| Crystal | Space group | Functional | Mean atomic volume [Å³/atom] | expt. |
|---|---|---|---|---|
| cubic Hf2N | #227 | r2SCAN | 15 | - |
| trigonal PbSnSb2Te2 | #156 | r2SCAN+rVV10 | 33 | - |
| Y2VO4(PO4) | I-4m2 | r2SCAN | 13 | - |
| cubic Fe7Co | #229 | r2SCAN | 12 | - |
| rhombohedral ordered LiHf0.5Ti0.5RhGe0.5Si0.5 | #160 | r2SCANh | 14 | - |
| rhombohedral ordered Ba0.5Sr0.5O | #166 | HSE06 | 19 | - |
| monoclinic Sr5Ge2N6 | #15 | r2SCAN | 17 | - |
| tetragonal NaLiTe | #129 | HSE06 | 25 | NaLiTe (Pnma): volume 25.07 Å³/atom (diffraction) |